Ni₃ScF₁₅ in R32 was studied in r²SCAN, where its magnetic moment equals 0.00 μB/atom.
Within r2SCAN+rVV10, B₃Se in P-3m1 is found to have a ρ of 3.40 g/cm3, a decomposition energy (negative if stable) of 159 meV/atom and a cohesive energy E_c of 5.42 eV/atom.
Sc₃N in P-3m1 was studied in r²SCAN, where its FM stabilisation energy against the most favourable competing order equals -32 meV per magnetic atom.
B24C3O2 in Cm was studied in HSE06, where its calculated smallest valence-to-conduction band separation at the same k-point equals 3.42 eV.
Within r2SCAN+rVV10, CrRuTe₃ in C2/m (remark: the magnetic order is undecided) is found to have a magnetic moment of 0.50 μB/atom.
GeMoO5 in P-1 was studied in r2SCAN+rVV10, where its V/N equals 10.6 Å3/atom.
Within HSE06, BiNbReO₆ in P2₁ is found to have a V/N of 13.5 Å3/atom.
InSnSiN₃ in Pmn2₁ was studied in r2SCAN+rVV10, where its V/N equals 14.2 Å3/atom.
Within r2SCAN+rVV10, GeSb₂Se₅ in P2₁/m is found to have a calculated smallest valence-to-conduction band separation at the same k-point of 0.74 eV.
Within HSE06, La2CuTiO6 in P21/m is found to have a ΔH_f of -2.94 eV/atom.
Within r2SCAN+rVV10, NaCu₂Se₂ in I4/mmm is found to have a ΔH_f of -0.54 eV/atom.
Ba₅C₂F₂ in R-3m was studied in r²SCAN, where its ρ equals 3.75 g/cm3, its cohesive energy E_c equals 4.33 eV/atom and its density of states at the Fermi level equals 0.93 per eV per atom.
MnFeO₃ in Cc was studied in r2SCANh, where its calculated E_gap equals 1.92 eV.
Within r2SCAN+rVV10, FeSc₂TaS₆ in C2/m is found to have a ΔH_f of -1.54 eV/atom.
Cu₇MnFe₁₀O₂₄ in C2/m was studied in r²SCAN, where its magnetic moment equals 0.00 μB/atom.
Within r2SCAN+rVV10, GaSb3O6 in P21/m is found to have a ρ of 5.48 g/cm3 and a cohesive energy E_c of 4.42 eV/atom.
Within PBEsol, Li₈LuScTi₄Te₁₃ in P3m1 (remark: the magnetic order is undecided) is found to have a site magnetic moment (max.) of 0.84 μB, a magnetization of 0.04 T, an absolute value of the spin polarization at E_F of 15 % and a FM stabilisation energy against the most favourable competing order of 0.0 meV per magnetic atom.
Within r²SCAN, HfZr₄C₄ in P4₁ is found to have a calculated E_gap of 0.00 eV.
Cu₂NiSiO₆ in R3 (start: HSE06) was studied in DFT (HSE06), where its HSE06 generalized Kohn–Sham gap underlying the G₀W₀ calculation equals 1.07 eV.
Within r2SCAN+U, Ga2SnVO6 in R3 is found to have a calculated E_gap of 0.00 eV.
V₂Co₃RhGa₂ in Pn-3m was studied in r²SCAN, where its ρ equals 8.79 g/cm3, its decomposition energy (negative if stable) equals 33 meV/atom, its cohesive energy E_c equals 4.69 eV/atom and its density of states at the Fermi level equals 0.31 per eV per atom.
LaMg₂AsS₅ in P-1 was studied in r2SCAN+rVV10, where its ρ equals 3.76 g/cm3.
Zr4MnSi in P4/mcc was studied in r²SCAN, where its magnetic moment equals 0.00 μB/atom.
Within r²SCAN, Ti₅N₄ in I4/m (no spin) is found to have a compression modulus of 242 GPa.
Within HSE06+D3, molybdenum tribromide (MoBr₃) in R-3c is found to have a site magnetic moment (max.) of 2.09 μB, a magnetization of 0.00 T and a FM stabilisation energy against the most favourable competing order of -25 meV per magnetic atom.
Within r2SCAN+rVV10, PdAs₂S₄ in P3 is found to have a magnetic moment of 0.00 μB/atom.
Within r2SCAN+rVV10, chromium(III) selenide (Cr₂Se₃) in C2/c (remark: the magnetic order is undecided) is found to have a site magnetic moment (max.) of 3.04 μB, a magnetization of 0.70 T, an absolute value of the spin polarization at E_F of 100 % and a FM stabilisation energy against the most favourable competing order of 2.7 meV per magnetic atom. As measured, Cr2Se3 (R-3) has an ordered moment of 2.6 μB (for Cr, 6.5 K, quoted from the magnetic structure study of Adachi et al.).
ZrReN2 in Pnma was studied in PBEsol, where its ρ equals 11.88 g/cm3, its decomposition energy (negative if stable) equals 125 meV/atom and its density of states at the Fermi level equals 0.37 per eV per atom.
GeS2 in C2 was studied in HSE06, where its calculated E_gap equals 3.78 eV. When GeS2 (phase not stated) is measured, the band gap is 3.4 eV.
Within r²SCAN, WFeSi₂ in P2₁ is found to have a V/N of 13.1 Å3/atom.
Within r2SCAN+rVV10, MgVN₂ in P2₁/c is found to have a V/N of 12.3 Å3/atom.
Within r2SCAN+U, CaCrO₃ in P4/mbm is found to have a degree of spin polarisation of a current flowing in the best direction of 0.00 %, a max. AM spin splitting of 0.00 eV, an avg. altermagnetic splitting ΔE_avg of 0.000 eV and a stabilization energy of the best altermagnetic state over the best non-altermagnetic state of -67.1 meV per magnetic atom.